LDA run on In2Al6AsSb7 (P3m1), Pb substituting for In (next to 3 As and 1 Sb), 1 in 6 (remark: doubtful: it includes the strain energy of another functional's geometry) finished: substitution energy = 1.00 eV
optPBE-vdW run on Ta4Ir5Zn (P4/mmm), (101) surface, 11.4 Å film finished: work function = 4.54 eV
OFR2 run on trigonal TaWMo3N5 (P3m1, No. 156), neutral V_N defect (site 3 of 5), 40 atoms per supercell, pure elements as reference (remark: doubtful: it includes the strain energy of another functional's geometry) finished: defect formation energy = 2.46 eV
r2SCAN run on Mg5Y (R32), neutral Y vacancy, 24-atom cell finished: density of states within about 0.4 eV of the Fermi level = 0.573 states/eV per atom
HSE06+D3(BJ) run on 2H-WS2 (P63/mmc), C substituting for S, 1 in 16 finished: calculated widest gap near the Fermi level = 0.450 eV, calculated gap between filled and empty levels = 0.450 eV [measured: undoped WS2 (2H, P63/mmc): band gap = 1.35 eV (bulk)]
HISS run on (010)-oriented monoclinic W2Mo2Co surface (Cm, No. 8), 4.7 Å slab finished: net moment = 0.39 μB per atom
optB86b-vdW run on YAlO3 (yttrium orthoaluminate), thin film exposing the (010) face, slab thickness of about 11 Å, indexed in the ordered cell, O atoms nearest the surface replaced with S finished: ionization potential = 6.46 eV
WC run on rhombohedral In2Te3 (indium(III) telluride) (R-3c, No. 167), (10-11) face, 9.2 Å slab finished: electron affinity = 4.91 eV
optB88-vdW run on hexagonal Mg3Pt3Al2 (P63/mcm, No. 193), In_Al defect, on 1 of 8 sublattice sites finished: density of states within about 0.4 eV of the Fermi level = 0.356 states/eV per atom
PBEsol run on cubic antiperovskite Ca3SiO finished: bulk modulus = 65 GPa
r2SCAN+rVV10 run on orthorhombic CoAg2Cu (Pmm2, No. 25) (remark: doubtful: it includes the strain energy of another functional's geometry) finished: energy of formation = 0.33 eV per atom
SCAN+rVV10 run on (100)-oriented tetragonal YPd2Ge2 surface (I4/mmm, No. 139), 8.4 Å slab finished: work function = 4.44 eV
GAM run on NbGeAs (P4/nmm), neutral Ge interstitial, 24-atom cell finished: density of states within about 0.4 eV of the Fermi level = 0.389 states/eV per atom
r2SCAN run on Cd2SSe (Cm), neutral Li interstitial, 32-atom cell finished: largest shift of a host atom = 0.165 Å
r2SCAN run on orthorhombic Ga4AlPSb4 (Imm2, No. 44) finished: lattice constant a = 4.248 Å, lattice constant b = 4.255 Å, lattice constant c = 29.91 Å, density = 5.062 g/cm³, mean distance to the nearest neighbour = 2.582 Å, shortest distance between two atoms = 2.457 Å
PBEsol run on (311)-oriented L12 FePd3 surface, 6.9 Å slab finished: density of states within about 0.2 eV of the Fermi level = 0.835 states/eV per atom, spin polarisation near the Fermi level = -43.07 %, largest spin moment on one atom = 3.328 μB
r2SCAN run on SnTe (P63/mmc) finished: energy of formation = -0.20 eV per atom [measured: SnTe (Fm-3m): formation enthalpy = -60.67 kJ/mol, or -0.3144 eV/atom (298 K, mass spectrometry of the vapour)]
HSE06 run on tetragonal ordered In0.25Al0.75P (P-4m2, No. 115), neutral V_In defect, 64 atoms/cell finished: calculated widest gap near the Fermi level = 0.930 eV, net spin moment of the cell = 1 μB, largest spin moment on one atom = 0.093 μB
r2SCAN run on triclinic ordered Hf0.375Zr0.625N (P-1, No. 2), neutral V_N defect (site 2 of 4), 32 atoms/cell finished: mean outward shift of the defect site's first shell of neighbours = 0.035 Å, largest shift of a host atom = 0.039 Å
r2SCAN run on (10-10)-oriented hexagonal Y2IrGa3 surface (P63/mmc, No. 194), 9.4 Å slab finished: surface energy = 1.18 J/m²
PBEsol run on tetragonal Sr2CoTcO6 (I4/m, No. 87) (remark: not the ground state) finished: lowest optical phonon at the zone centre (negative if imaginary) = 17.45 cm⁻¹
HISS run on tetragonal FeIn2O4 (I41/amd, No. 141), neutral Fe_In defect, 28 atoms/cell finished: net spin moment of the cell = 21 μB, largest spin moment on one atom = 4.297 μB
HSE06 run on (110)-oriented cubic MgRuNiGa surface (F-43m, No. 216), 4.2 Å slab finished: calculated band gap = 0.00 eV
r2SCAN+rVV10 run on Sr4OCl6 (P63mc), K substituting for Sr (10-fold site), 1 in 16 finished: calculated widest gap near the Fermi level = 4.804 eV, calculated gap between filled and empty levels = 0.376 eV
rVV10 run on WSnS4 (Cm) finished: density of states within about 0.2 eV of the Fermi level = 0.348 states/eV per atom, shear modulus (Hill average) = 16.60 GPa, Young's modulus (Hill average) = 42.78 GPa, Poisson's ratio (Hill average) = 0.288
PBEsol run on tetragonal Ti2MnFeRh2Al2 (P-4m2, No. 115), neutral Fe_Mn defect, 32 atoms/cell finished: density of states within about 0.4 eV of the Fermi level = 0.628 states/eV per atom, spin polarisation near the Fermi level = -39.26 %, net spin moment of the cell = 2.442 μB, largest spin moment on one atom = 0.897 μB
r2SCAN run on (11-20)-oriented trigonal Hf3ZrBi2P2 surface (P3m1, No. 156), 9.5 Å slab finished: density of states within about 0.2 eV of the Fermi level = 0.410 states/eV per atom
HSE06 run on tetragonal TiTaNb2N4 (P4mm, No. 99), neutral V_N defect (next to 1 Nb, 1 Ta and 4 Ti), 32 atoms/cell finished: density of states within about 0.4 eV of the Fermi level = 0.373 states/eV per atom
r2SCAN+SOC run on Zr2TiTe6, 2D form (remark: doubtful) finished: density of states within about 0.4 eV of the Fermi level = 0.314 states/eV per atom
MACE-MPA-0 (machine-learned potential) run on triclinic Co2PtCu4 (P1, No. 1) finished: volume = 12.3 Å³ per atom
rigid-ion Morse (force field) run on tetragonal Ba2GeO4 (barium orthogermanate) (I4/mmm, No. 139) finished: volume = 14.6 Å³ per atom
r2SCAN+D3(BJ)+SOC run on RuIr6Ga (P4/mmm), neutral B interstitial, 32-atom cell, from the pure elements finished: defect formation energy = 0.55 eV